Computed values

Within WC, a thin (100)-oriented layer of InBi (~12 Å thick, outermost Bi replaced by As) is found to have an E_vac − EF of 4.15 eV.

Within DFT-PBEsol, YLuNb2O8 (space group P1) is found to have a me* of 2.01 mₑ.

Within SevenNet-0+D3(BJ) (machine-learned potential), Cs2InAlCl6 (space group Fm-3m, cubic) is found to have a ΔEf of -1.80 eV atom⁻¹.

Within DFT-PBEsol, the (110) facet of rock-salt SrSe (space group Fm-3m, cubic) (13.2 Å thick film) is found to have an EA of 2.33 eV. In the lab, SrSe (Fm-3m) shows an electron affinity of 1.77 eV (temperature dependence of conductivity and thermionic emission).

Na2LiF3 (space group P-3m1, trigonal) was studied in DFT (LDA), where its calculated max. energy gap near EF equals 6.275 eV and its calculated energy separation between the highest filled and lowest empty states equals 6.275 eV.

Within r²SCAN+D3(BJ), Ga substituting for Hf (site 1 of 2) in HfSeS (space group P3m1) (1 in 8) is found to have a unit-cell parameter a of 3.659 Å, a unit-cell parameter c of 12.24 Å, a doped-site bond distance d_avg, averaged over the 6 nearest neighbours of 2.562 Å and a change in average atomic volume of -1.084 %.

Ga5AlAs6 (space group R3, rhombohedral) was studied in DFT-PBEsol, where its unit-cell parameter a equals 6.946 Å and its unit-cell parameter c equals 19.82 Å.

In3AlSb3P (space group Pmm2, orthorhombic) was studied in DFT-PBE, where its ΔEf equals -0.14 eV atom⁻¹.